[PET-OMat-S (machine-learned potential)] TiNi2Pd2Cu3 (P4mm): stiffness matrix element C44 = 99.88 GPa, Poisson's ratio (Voigt–Reuss–Hill average) = 0.323, longitudinal sound speed in the polycrystalline material = 5.238 km s⁻¹, transverse acoustic velocity vT in polycrystalline form = 2.679 km s⁻¹, elastic Debye temperature θD = 381.7 K
[LDA] Co4Ga (I4/m), spins alternating (001) planes (remark: doubtful: it includes the strain energy of another functional's geometry): energy relative to the ferromagnetically initialized state = 19.76 meV per Co atom
[r²SCAN] Ag2Sb2MnSe6 (C2/m), on the lattice of Ag2Sb2MnS6: net magnetic moment μ = 0.4 μ_B/atom
[WC] CrIr5As (P4/mmm), on the lattice of CrPt5As: net magnetic moment μ = 0.1 μ_B/atom
[r²SCAN] BaCu2Sn2 (P4/nmm): atomic volume = 24 Å3/atom
[HSE] Gd2S3-type Y2O3: theoretical band gap = 4.3 eV [expt.: Y2O3 (Ia-3): band gap = 5.6 eV (approximate value)]
[GGA-PBEsol] Ruddlesden–Popper Sr3V2O7 (I4/mmm), at 3 GPa: net magnetic moment μ = 0.0 μ_B/atom
[rVV10] C10H7F2N3O (P-1), at 1 GPa: atomic volume = 9 Å3/atom [expt.: C10H7F2N3O (P-1) at ambient pressure: volume = 10.66 Å³/atom (294 K, diffraction)]
[PET-MAD-S 1.6+D3(BJ) (machine-learned potential)] Ga4Al4Se7S (P3m1), +1.5% biaxial strain in the (0001) plane: atomic volume = 25 Å3/atom
[r²SCAN] HgSb2SeSCl2 (Cm), -1% biaxial strain in the (100) plane: atomic volume = 29 Å3/atom
[PET-OMat-S (machine-learned potential)] Sc6ZnSe2 (P-62m): lowest optical phonon frequency at Γ (imaginary shown as negative) = 73.39 cm⁻¹
[rVV10] C14H10N4S4 (C2/m): atomic volume = 11 Å3/atom